When NaOH·3H2O in P21, #4 is calculated with r²SCAN+rVV10, the mass per unit volume is 1.56 g cm⁻³, the formation energy ΔE_cp relative to the most competing phases is 9 meV per atom and the atomization energy per atom is 3.59 eV/atom.
We ran DFT-r2SCAN on strontium lanthanum copper oxide (SrLa2Cu2O6) in I4/mmm, #139 and found that its formation energy is -2.5 eV/atom.
We ran r²SCAN+D4 on As2O3 in P212121, #19 and found that its V/N is 17 A^3/atom. In experiments on As2O3 (P21/c), the volume is 16.25 Å³/atom (100 K, diffraction).
When dysprosium nickel boride (DyNi4B4) in R-3m, #166 (non-spin-polarized) is calculated with DFT-PBE, the mass per unit volume is 8.14 g cm⁻³ and the density of states at the Fermi level is 0.32 per eV per atom.
When CoKSi2O6 in C2/c, #15 is calculated with DFT-r2SCAN, the formation energy is -2.4 eV/atom.
We ran DFT-r2SCAN on Tb2TeO6 in P312, #149 (remark: 4f moments left out) and found that its net magnetic moment μ is 0.0 μ_B/atom.
When LuGaBr in P-3m1 is calculated with r²SCAN+rVV10, the mass per unit volume is 7.35 g cm⁻³, the formation energy ΔE_cp relative to the most competing phases is 13 meV per atom, the atomization energy per atom is 4.32 eV/atom and the density of states at the Fermi level is 0.12 per eV per atom.
We ran DFT-r2SCAN on IrPS in Pca21, #29 and found that its V/N is 15 A^3/atom.
When lithium yttrium telluride (LiYTe2) in P21/m, #11 is calculated with DFT-PBE, the calculated smallest direct gap is 1.27 eV.
When HgI2-type ZnCl2 is calculated with DFT-r2SCAN, the net magnetic moment μ is 0.0 μ_B/atom.
We ran r²SCAN+rVV10 on zinc-blende MgSe (gap: G0W0, wavelength: 589, thickness: 500) and found that its calculated Kane parameter E_p for the transition across the lowest direct bandgap is 12.56 eV.
When intermetallic TmNi4In2 in I4/mmm, #139 is calculated with DFT-r2SCAN (remark: 4f moments left out), the net magnetic moment μ is 0.0 μ_B/atom.